| formula | space group | observed | functional | calculated energy band gap [eV] |
|---|---|---|---|---|
| K$_{2}$AgYCl$_{6}$ | P2$_{1}$/c, #14 | - | HSE06 | 5.21 |
| attakolite (CaMnAl$_{4}$SiO$_{3}$(PO$_{4}$)$_{3}$(OH)$_{5}$) | - | - | HSE06 | 6.21 |
| Ba$_{3}$IrO$_{6}$ | C2/m, #12 | - | GW (G0W0@r²SCAN) | 1.80 |
| LaFe$_{5}$ | P6/mmm, #191 | - | r²SCAN | 0.00 |
| C20H30N4O10 | P-1 | - | HSE06 | 4.53 |
| Ti3Bi2 | R-3m | - | r²SCAN | 0.00 |
| GaV4S8 | F-43m | band gap 0.2 eV (single crystal, 300 K, extrapolation of the optical conductivity edge) | HSE06 | 0.26 |
| K3NaRh2O6 | C2/m | - | r²SCAN | 0.00 |
| CoAt2 | I-42d | - | r²SCAN+rVV10 | 1.36 |
| CaCuCmO$_{3}$Cl | P4/nmm, #129 | - | r²SCAN+U | 0.57 |
| HgCr$_{2}$Se$_{3}$S | Imm2, #44 | - | HSE06 | 0.54 |
| GdIrI$_{6}$ | C2, #5 | - | HSE06 | 2.51 |
| BaReN$_{3}$ | C2/c, #15 | - | r²SCAN | 2.09 |
| C5H9NO2 | P212121 | - | HSE06 | 6.37 |
| ZrSe$_{2}$Br$_{2}$ | P$\bar{1}$, #2 | - | HSE06 | 2.03 |
| Ba$_{3}$ZnSb$_{2}$O$_{9}$ | P6$_{3}$/mmc, #194 | - | GW (G0W0@r²SCAN) | 4.67 |
| KBa2Al2F11 | I4/mmm | - | HSE06 | 9.56 |
| C$_{28}$H$_{30}$N$_{4}$O$_{2}$S$_{2}$ | P$\bar{1}$, #2 | - | HSE06 | 1.46 |
| RbMgScCl6 | P-31c | - | HSE06 | 5.78 |
| C14H11Cl2N | P21 | - | HSE06 | 3.06 |
| CuNiFeF$_{6}$ | P4$_{2}$nm, #102 | - | HSE06 | 1.27 |
| KTiBr$_{3}$ | P1, #1 | - | HSE06 | 2.59 |
| Ag$_{3}$TaF$_{8}$ | C2/c, #15 | - | HSE06 | 4.20 |
| BaP4Te2 | Pnma | - | HSE06 | 1.70 |
| (H$_{3}$O)C$_{2}$O$_{2}$Cl$_{3}$·5H$_{2}$O | P$\bar{1}$, #2 | - | HSE06 | 6.31 |
| Y$_{2}$Ir$_{4}$AlSi$_{3}$ | P$\bar{4}$m2, #115 | - | r²SCAN | 0.00 |
| Ra4LuMn3O12 | R-3m | - | r²SCAN+U | 0.00 |
| CaTi$_{2}$Ir$_{2}$ | I4/mmm, #139 | - | r²SCAN | 0.00 |
| KAgBeF5 | C2/c | - | r²SCAN | 1.10 |
| FeP4 | C2/c | FeP4 (monoclinic, P21/c): band gap 0.32 eV (300 K, thermal gap, twice the resistivity activation energy, resistivity vs temperature) | HSE06 | 1.59 |
| C11H11N3O2 | P-1 | - | HSE06 | 1.84 |
| RaMg$_{2}$OsH$_{8}$ | P4$_{2}$/mmc, #131 | - | r²SCAN | 2.48 |